Crystal	Space group	System	Theory	Result	measured
α-WO$_3$	P4/nmm	-	DFT (PBE)	lattice constant a 5.366 Å; cell parameter along the c axis 3.985 Å	a = 5.25, c = 3.915 Å (α (tetragonal), phase stable 720 to 900 C)
MgB$_2$TiO$_6$	R$\bar{3}$	Ag incorporated on the Mg sublattice, 1 in 4	DFT (PBE)	lattice constant a 4.721 Å; cell parameter along the c axis 14.92 Å; average of the 6 shortest interatomic distances from the doping site 2.281 Å; relative change in volume per atom 2.637 %	-
TlGaTe$_2$	I4/mcm	-	DFT (PBEsol)	lattice constant a 8.348 Å; cell parameter along the c axis 6.766 Å; theoretical density 7.457 g cm⁻³; average distance from each atom to its closest neighbor 2.838 Å; average distance between Tl and its 10 nearest neighbours 3.492 Å	a = 8.429 Å
In$_5$GaAs$_6$	Cm	-	DFT (PBE)	lattice constant a 7.485 Å; b lattice parameter 12.97 Å; cell parameter along the c axis 7.488 Å; theoretical density 5.298 g cm⁻³; average distance from each atom to its closest neighbor 2.599 Å; β angle of the conventional unit cell 109.4 deg	-
GeC3	Imm2	-	DFT (PBEsol)	lattice constant a 2.830 Å; b lattice parameter 9.670 Å; cell parameter along the c axis 5.048 Å; theoretical density 5.224 g cm⁻³; average distance from each atom to its closest neighbor 1.634 Å; shortest interatomic distance 1.523 Å	-
RhAl$_3$	P4/mmm	-	DFT (PBEsol)	lattice constant a 2.832 Å; cell parameter along the c axis 7.461 Å; theoretical density 5.101 g cm⁻³; average distance from each atom to its closest neighbor 2.636 Å; shortest interatomic distance 2.571 Å	-
rocksalt BaS	Fm$\bar{3}$m	N incorporated on the S sublattice, 6.25% N	DFT (PBE)	lattice constant a 6.392 Å; average of the 6 shortest interatomic distances from the doping site 3.068 Å; relative change in volume per atom -1.667 %	-
In$_2$AlNSb$_2$	I$\bar{4}$m2	-	DFT (PBEsol)	lattice constant a 4.112 Å; cell parameter along the c axis 17.93 Å; theoretical density 5.633 g cm⁻³; average distance from each atom to its closest neighbor 2.444 Å; shortest interatomic distance 2.279 Å	-
Ga2AsSb	P3m1	-	DFT (PBEsol)	lattice constant a 4.154 Å; cell parameter along the c axis 20.55 Å	-
Be$_{12}$Ti	I4/mmm	-	r2SCAN meta-GGA	lattice constant a 7.317 Å; cell parameter along the c axis 4.163 Å	a = 7.35, c = 4.19 Å (D2b, alternative cell to larger D2a cell)
ordered Hf$_{0.25}$Zr$_{0.75}$O$_2$	Pmm2	-	DFT (PBEsol)	lattice constant a 3.579 Å; b lattice parameter 7.155 Å; cell parameter along the c axis 5.165 Å	-
ordered In$_{0.5}$Ga$_{0.5}$As$_{0.5}$Sb$_{0.5}$	Pmm2	-	DFT (PBEsol)	lattice constant a 4.287 Å; b lattice parameter 4.326 Å; cell parameter along the c axis 6.124 Å	-
ordered In$_{0.5}$Ga$_{0.5}$S$_{0.25}$Se$_{0.75}$	P3m1	Cd incorporated on the Ga sublattice (next to 1 Ga and 3 Se), 12.5% Cd	PBE+D3(BJ)	lattice constant a 3.889 Å; cell parameter along the c axis 16.04 Å; average of the 4 shortest interatomic distances from the doping site 2.607 Å; relative change in volume per atom 0.607 %	-
TaPbS$_2$	P6$_3$/mmc	-	DFT (PBE)	lattice constant a 3.380 Å; cell parameter along the c axis 18.05 Å; theoretical density 8.415 g cm⁻³; average distance from each atom to its closest neighbor 2.608 Å; shortest interatomic distance 2.488 Å	a = 3.3 Å (hexagonal)
alpha-PbO2-type SnO$_2$	Pbcn	-	DFT (PBE)	lattice constant a 4.789 Å; b lattice parameter 5.825 Å; cell parameter along the c axis 5.305 Å	a = 4.714, b = 5.727, c = 5.214 Å (powder, X-ray diffraction, on the paper's own axes)
HgBa2CuO4	P4/mmm	-	DFT (PBEsol)	lattice constant a 3.865 Å; cell parameter along the c axis 9.574 Å	a = 3.878, c = 9.507 Å